tetragonal CsErSe4 (P4/nbm, #125), -1.6% uniaxial deformation along [001]
functional: PBEsol
remark: not the ground state
a-axis length: 6.152 Å
c-axis length: 8.845 Å
calculated density: 6.112 g/cm3
avg. NN distance r_NN: 2.691 Å
shortest center-to-vertex distance in the Er coordination polyhedron: 2.935 Å
distance from erbium to the furthest atom in its first coordination sphere: 2.935 Å

ZrMoN2 (P-6m2)
functional: PBEsol
a-axis length: 2.936 Å
c-axis length: 5.812 Å
calculated density: 8.234 g/cm3
avg. NN distance r_NN: 2.190 Å

rhombohedral potassium lutetium sulfide (KLuS2) (R-3m, #166)
functional: PBE
a-axis length: 3.976 Å
c-axis length: 22.07 Å
calculated density: 4.588 g/cm3
avg. NN distance r_NN: 2.839 Å
shortest center-to-vertex distance in the Lu coordination polyhedron: 2.722 Å
distance from lutetium to the furthest atom in its first coordination sphere: 2.722 Å
measured: a = 3.949, c = 21.871 Å (301 K, diffraction)

orthorhombic ordered Zr0.5Ti0.5O2 (Pmc21, #26)
functional: PBE
a-axis length: 3.351 Å
length of lattice vector b: 5.317 Å
c-axis length: 7.578 Å
calculated density: 4.996 g/cm3
avg. NN distance r_NN: 2.009 Å
measured: Zr0.5Ti0.5O2 (orthorhombic, Pbcn): density 5.15 g/cm³ (theoretical density from unit cell)

orthorhombic ordered W0.5Mo0.5S3 (Amm2, #38), +1.5% equibiaxial strain in (001)
functional: rVV10
a-axis length: 4.721 Å
length of lattice vector b: 4.443 Å
c-axis length: 17.39 Å
calculated density: 4.298 g/cm3
avg. NN distance r_NN: 2.258 Å
shortest center-to-vertex distance in the W coordination polyhedron: 2.137 Å

orthorhombic FeIr2In7 (Fmm2, #42)
functional: PBE
a-axis length: 9.638 Å
length of lattice vector b: 13.40 Å
c-axis length: 13.37 Å

A-type yttrium oxide (P-3m1, #164)
functional: PBE
a-axis length: 3.670 Å
c-axis length: 5.898 Å
calculated density: 5.451 g/cm3
avg. NN distance r_NN: 2.280 Å
closest interatomic contact involving yttrium: 2.205 Å
measured: Y2O3 (bcc, Ia-3): density 5.03 g/cm³

tetragonal zirconium silicate (ZrSiO4) (I41/amd, #141), +0.75% uniaxial deformation along [001]
functional: PBEsol
a-axis length: 6.602 Å
c-axis length: 6.031 Å
calculated density: 4.631 g/cm3
avg. NN distance r_NN: 1.717 Å
shortest center-to-vertex distance in the Zr coordination polyhedron: 2.123 Å
distance from zirconium to the furthest atom in its first coordination sphere: 2.279 Å
measured: unstrained ZrSiO4 (zircon, I41/amd): a = 6.59, c = 5.94 Å, density 4.6 g/cm³ (natural zircon sand grains)

trigonal GeBi2In2Te7 (P-3m1, #164)
functional: rev-vdW-DF2
a-axis length: 4.341 Å
c-axis length: 23.48 Å
calculated density: 6.993 g/cm3
avg. NN distance r_NN: 3.016 Å

rhombohedral Sn2CSi (R3m, #160), -0.5% equibiaxial strain in (0001)
functional: PBE
a-axis length: 3.901 Å
c-axis length: 19.75 Å
calculated density: 5.311 g/cm3
avg. NN distance r_NN: 2.168 Å
shortest center-to-vertex distance in the Si coordination polyhedron: 1.897 Å
distance from silicon to the furthest atom in its first coordination sphere: 1.897 Å

trigonal Al2CS (P3m1, #156), -0.8% equibiaxial strain in (11-20)
functional: PBEsol
a-axis length: 3.418 Å
c-axis length: 5.978 Å
calculated density: 2.676 g/cm3
avg. NN distance r_NN: 2.029 Å
shortest center-to-vertex distance in the Al coordination polyhedron: 1.903 Å
distance from aluminum to the furthest atom in its first coordination sphere: 2.011 Å

monoclinic FeNiP (Pm, #6)
functional: PBE
a-axis length: 5.800 Å
length of lattice vector b: 3.390 Å
c-axis length: 5.831 Å
calculated density: 7.284 g/cm3
avg. NN distance r_NN: 2.231 Å
cell angle beta (conventional cell): 119.8 degrees

orthorhombic PtNiSi2 (Pmc21, #26), -0.8% equibiaxial strain in (100)
functional: PBE
a-axis length: 3.504 Å
length of lattice vector b: 5.815 Å
c-axis length: 5.366 Å
calculated density: 9.414 g/cm3
avg. NN distance r_NN: 2.333 Å
shortest center-to-vertex distance in the Pt coordination polyhedron: 2.393 Å

rhombohedral strontium germanate (SrGeO3) (R32, #155)
functional: PBE
a-axis length: 5.758 Å
c-axis length: 13.77 Å
calculated density: 5.249 g/cm3
avg. NN distance r_NN: 2.053 Å
shortest center-to-vertex distance in the O coordination polyhedron: 1.958 Å
distance from oxygen to the furthest atom in its first coordination sphere: 2.034 Å
measured: SrGeO3 (triclinic, P-1): density 4.47 g/cm³ (direct density measurement)

trigonal TiSeTe (P-3m1, #164), -1% equibiaxial strain in (0001)
functional: PBE+D3(BJ)
a-axis length: 3.529 Å
c-axis length: 12.96 Å
calculated density: 6.044 g/cm3
avg. NN distance r_NN: 2.616 Å
shortest center-to-vertex distance in the Te coordination polyhedron: 2.792 Å
distance from tellurium to the furthest atom in its first coordination sphere: 2.792 Å
measured: unstrained TiSeTe (CdI2 type, P-3m1): density 5.79 g/cm³ (X-ray diffraction)

monoclinic ordered Sn0.3Ge0.4Si0.3 (Cm, #8), +1% equibiaxial strain in (11-20)
functional: r2SCAN
a-axis length: 7.264 Å
length of lattice vector b: 4.129 Å
c-axis length: 17.34 Å
calculated density: 4.713 g/cm3
avg. NN distance r_NN: 2.502 Å
shortest center-to-vertex distance in the Sn coordination polyhedron: 2.593 Å